Calculated properties

We ran r2SCAN+rVV10 on a 2D slab of ordered Sn0.25Ge0.75S0.25Se0.75 (R3m, no. 160) (layer number N = 1) and found that its calculated Eg is 0.00 eV.

We ran GFN1-xTB (tight binding) on Si9C8As (Cm) (middle pair) and found that its pair interaction energy E_int (negative values indicate attraction) is -0.853 eV.

When HfNbW2C3 (R3m, no. 160) is calculated with PET-OMat-S (machine-learned potential), the heat of formation is -0.36 eV per atom.

Experiment gives bulk Cu2GeSe3 (Cc) a band gap of 0.81 eV (300 K, optical absorption edge). We ran PBE on a (010)-oriented surface of copper germanium selenide (Cu2GeSe3) (Cc, no. 9) (11.9 Å thick) (remark: doubtful: the gap is so narrow that the bands may be crossed or inverted) and found that its calculated direct band gap is 0.094 eV.

When a neutral oxygen-site vacancy (next to 2 Zr) in ZrNbO4 (P-4m2, no. 115) (supercell of 24 atoms) is calculated with LDA (remark: doubtful), the electronic DOS in a window of about ±0.4 eV centered on the Fermi energy is 0.465 states/eV per atom.

When a (111)-oriented surface of silicon (Si) (9.4 Å thick hydrogen-passivated film) is calculated with r2SCAN, the E_vac − E_CBM is 3.61 eV.

When a neutral indium-site vacancy (site 2 of 2) in In2Al5AsSb6 (P1, no. 1) (28-atom cell, chemical potentials of the pure elements) is calculated with PET-MAD-S 1.6 (machine-learned potential), the energy of formation is 2.74 eV.

We ran MACE-MPA-0 (machine-learned potential) on molybdenum-site bismuth in 2H-molybdenum disulphide (substitution level 1/8) (remark: doubtful: it includes the strain energy of another functional's geometry) and found that its substitutional energy is 6.07 eV.

We ran PBEsol on zinc-site magnesium (site 3 of 3) in CoZn3O4 (Pm, no. 6) (substitution level 1/12) and found that its lattice parameter a is 5.206 Å, its lattice parameter b is 3.210 Å, its c-axis length is 5.592 Å, its doped-site bond distance d_avg, averaged over the 4 nearest neighbours is 1.970 Å and its lattice volume change on a per-atom basis is 0.071 %.

We ran PBE on ordered NiGe0.5Si0.5 (P21/m, no. 11) and found that its electronic DOS in a window of about ±0.4 eV centered on the Fermi energy is 0.295 states/eV per atom.

When a sheet of MoTe2 (P21/m) (2 layers) is calculated with PBE+D3(BJ), the electronic DOS in a window of about ±0.2 eV centered on the Fermi energy is 0.306 states/eV per atom.

When a (100)-oriented Ti2W3 surface (C2/m, no. 12) (19.3 Å thick) is calculated with rev-vdW-DF2 (remark: doubtful: it includes the strain energy of another functional's geometry), the specific surface energy is 3.47 J m⁻².

When a neutral hafnium-site vacancy (site 1 of 2) in HfZrMoN3 (P3m1, no. 156) (48-atom cell, chemical potentials of the pure elements) is calculated with PET-OMAD-S (machine-learned potential), the energy of formation is 2.94 eV.

We ran PBEsol on InBAl8As6Sb4 (Pm, no. 6) and found that its ΔE_mix vs. R3m BAl4As3Sb2 and R3m InAl4As3Sb2 is -15.96 meV/atom.

When a (100)-oriented ordered In0.6Al0.4As surface (Imm2, no. 44) (6.3 Å thick) is calculated with PBE+D3, the E_vac − E_CBM is 4.56 eV.

When ordered Cs1.5Rb0.5O (Pn-3m, no. 224) is calculated with HSE06@PBE, the calculated Eg is 3.09 eV.